* triclinic HfZr$_5$N$_6$ (space group P$\bar{1}$), lead on the zirconium site (site 2 of 3), 1 in 10: DFT-PBE density of states within about 0.4 eV of the Fermi energy 0.302 states/eV per atom
* Mo: DFT-PBE density of states within about 0.4 eV of the Fermi energy 0.654 states/eV per atom, Drude plasma energy ħω_p averaged over directions 8.532 eV, ⟨ρλ⟩ (orientational average) 6.100 10⁻¹⁶ Ω m² [measured: plasma energy = 5.78 eV (from infrared Drude fit, optical); Mo (Im-3m): product of resistivity and mean free path = 6.2 10⁻¹⁶ Ω m² (film, 295 K, by Fuchs' model, Fuchs-Sondheimer fit of resistivity against thickness)]